Simulation summary

Crystal & Symmetry & experiment & Theory & Bulk modulus B [GPa] \\
\hline
monoclinic Tl$_{4}$SnS$_{3}$ & Cm & - & r²SCAN+rVV10 & 22 \\
monoclinic MgOs$_{2}$O$_{6}$ & C2/m & - & r2SCAN & 167 \\
Sr7V8O24 & Pm-3m & - & r2SCAN & 197 \\
Ca3IrO6 & P21/c & - & r2SCAN & 129 \\
BeTiN2 & P-4m2 & - & r²SCAN+rVV10 & 192 \\
RbLu(SO4)2 & P2/c & - & r2SCAN & 37 \\
orthorhombic AgZrNS & Pmmn & - & r2SCAN & 108 \\
monoclinic LiAlB$_{4}$C$_{4}$ & C2/m & - & r2SCAN & 143 \\
monoclinic bismuth niobate (BiNbO$_{4}$) & Cc & - & r2SCAN & 44 \\
tetragonal TaNbMoAu & P4/nmm & - & r2SCAN & 213 \\
rhombohedral Ti$_{2}$W$_{2}$C$_{3}$ & R-3m & - & r2SCAN & 300 \\
tetragonal MnNiGa & I4mm & MnNiGa (hexagonal, low-pressure, P63/mmc): bulk modulus 93.7 GPa (300 K, synchrotron powder XRD in diamond anvil cell) & r2SCAN & 133 \\